{"compound": "Sb2FeAlO6", "space_group": "C2/m", "method": "DFT-PBE", "computed E_g [eV]": 0.00}
{"compound": "cubic CsCdCl3", "method": "HSE06@PBE", "computed E_g [eV]": 3.13, "measured": "CsCdCl3 (P63/mmc): optical gap 4.75 eV (optical absorption)"}
{"compound": "elpasolite Rb2KGaF6", "method": "DFT-PBE", "computed E_g [eV]": 6.13}
{"compound": "PdPt", "space_group": "P-3m1", "method": "vdW-DF2", "computed E_g [eV]": 0.00}
{"compound": "SnSTe", "space_group": "F-43m, #216", "method": "DFT (LDA)", "computed E_g [eV]": 0.00}
{"compound": "SnSi2Ge3", "space_group": "Imm2", "system": "+1% uniaxial strain along [001]", "method": "HSE06@PBE", "computed E_g [eV]": 0.82}
{"compound": "Ba2ZrTiO6", "space_group": "I4mm, #107", "system": "cell parameters taken from Pb2ZrTiO6", "method": "hybrid DFT (HSE06)", "computed E_g [eV]": 3.92, "measured": "unstrained Ba2ZrTiO6 (alloy, Pm-3m): band gap 3.3 eV (diffuse reflectance)"}
{"compound": "GeSiN2O", "space_group": "Cm, #8", "system": "uniaxial [100] strain of -2%", "method": "HSE06@PBE", "computed E_g [eV]": 4.96}
{"compound": "Li2NbBiO6", "space_group": "R3", "method": "WC", "computed E_g [eV]": 1.49}
{"compound": "BiSbTe3", "space_group": "Immm, #71", "method": "DFT (r2SCAN)", "computed E_g [eV]": 0.00}
{"compound": "TiSn2S3Se3", "space_group": "P3m1, #156", "system": "ε_biax = -2.25% in the (0001) plane", "method": "DFT (r2SCAN)", "computed E_g [eV]": 0.20}
{"compound": "SnSSe", "space_group": "P3m1", "method": "DFT (LDA)", "computed E_g [eV]": 0.00, "measured": "SnSSe (alloy, P-3m1): band gap 1.59 eV (nanostructure, diffuse reflectance)"}
{"compound": "ilmenite-type ZnSiO3", "space_group": "R-3, #148", "method": "PBE0@PBE", "computed E_g [eV]": 6.71}
{"compound": "TiGe2O6", "space_group": "C2", "system": "-3% biaxial strain in the (010) plane, other dimensions held", "method": "DFT-PBE", "computed E_g [eV]": 4.05}
{"compound": "Zr2Ga6C", "space_group": "Fm-3m", "method": "DFT-PBEsol", "computed E_g [eV]": 0.00}
{"compound": "Ga2SeS", "system": "free-standing 2D crystal, in-plane ε_xx = ε_yy = -1%", "method": "HSE06@PBE", "computed E_g [eV]": 3.15}
{"compound": "zinc-blende SiGe", "space_group": "F-43m, #216", "system": "uniaxial [111] strain of +1%", "method": "hybrid DFT (HSE06)", "computed E_g [eV]": 1.08, "measured": "Si0.5Ge0.5 (alloy, amorphous): optical gap 1.43 eV (film, hydrogenated a-Si,Ge:H, about 50 at.% Ge, magnetron sputtered, Tauc plot)"}
{"compound": "InGa2AlO6", "space_group": "Cm, #8", "system": "biaxially strained by +1.6% in the (001) plane, cell otherwise fixed", "method": "PBE+D4", "computed E_g [eV]": 1.42}
{"compound": "NbVO5", "space_group": "Cm, #8", "system": "ε_biax = +3% in the (001) plane", "method": "hybrid DFT (HSE06)", "computed E_g [eV]": 3.05}
{"compound": "LiSb3O8", "space_group": "P21/c, #14", "method": "r²SCANh", "computed E_g [eV]": 2.59}
{"compound": "MgZnSnO4", "space_group": "Imma, #74", "system": "6 GPa", "method": "DFT-PBEsol", "computed E_g [eV]": 1.58}
{"compound": "Sn4Si4Te9S3", "space_group": "P1, #1", "system": "cell parameters taken from Sn4Ge4Te9S3", "method": "hybrid DFT (HSE06)", "computed E_g [eV]": 1.35}
{"compound": "ZrSnO4", "space_group": "C2, #5", "system": "biaxially strained by +1.5% in the (001) plane, cell otherwise fixed", "method": "HSE06@PBE", "remark": "doubtful: a control may not isolate what it is meant to, or may not be quite as described", "computed E_g [eV]": 4.27}
{"compound": "Li4InVO6", "space_group": "Cm, #8", "method": "PBE0", "computed E_g [eV]": 4.81}